Calculated properties

Compound  Symmetry  Case  Method  Average volume per atom [A^3/atom]  expt.
SnPd₅Si  #123  -  vdW-DF  17  -
AgAlS2  P3m1  -0.5% biaxial strain in the (10-10) plane  DFT-r2SCAN  18  unstrained AgAlS2 (P3m1): volume = 18.14 Å³/atom (diffraction)
BiFeTe  #14  -  PET-OMat-S (machine-learned potential)  22  -
CuAgBa₂  #160  -  DFT-PBEsol  37  -
CoSi  Pnma  +1.2% biaxial strain in the (001) plane  DFT-HSE06  11  -
GaInPSb  #25  -  DFT-HSE06  27  -
Ni₂Y₂GeSi  #187  -  PET-OMat-S (machine-learned potential)  18  -
SnY₂MgN₄  #121  -  PET-OMat-S (machine-learned potential)  16  -